Simulation summary

Crystal & Space group & Case & measured & Theory & Result \\
\hline
cubic silver oxide & - & - & a = 4.74 Å (C3 (cuprite type), diffraction), density 7.14 g/cm³ (298 K) & DFT (PBEsol) & lattice constant a 4.715 Å; density 7.340 g/cm³; mean distance to the nearest neighbour 2.042 Å; shortest distance between two atoms 2.042 Å \\
ordered In0.125Ga0.375Al0.5 & Pm & - & - & DFT (PBEsol) & density of states within about 0.4 eV of the Fermi level 0.385 states/eV per atom \\
Ni2CdO4 & I41/a & Li substituting for Cd, 1 in 4 & - & DFT (PBE) & density of states within about 0.4 eV of the Fermi level 0.367 states/eV per atom; spin polarisation near the Fermi level 72.33 %; net spin moment of the cell 7.006 μB; largest spin moment on one atom 0.682 μB \\
Ti7Nb3Si6 & P-62m & - & - & SevenNet-0 (machine-learned potential) & bulk modulus 146 GPa \\
rock-salt yttrium nitride & - & - & band gap 1.5 eV & HSE06@PBE & calculated band gap 1.26 eV \\
Mn3Pt & P63/mmc & - & Mn3Pt (Pm-3m): volume 14.08 Å³/atom (diffraction) & PET-OMat-S (machine-learned potential) & volume 12.1 Å³/atom \\
In5AlN6 & P3m1 & - & - & PW91 & calculated gap between filled and empty levels 0.043 eV \\
fcc nickel & - & (001)-oriented surface, film 3.5 angstroms in thickness & Ni (Fm-3m): mean surface energy 1.94 J/m² (at melting point, in vacuum, zero creep) & DFT (PBE) & surface energy 2.17 J/m2 \\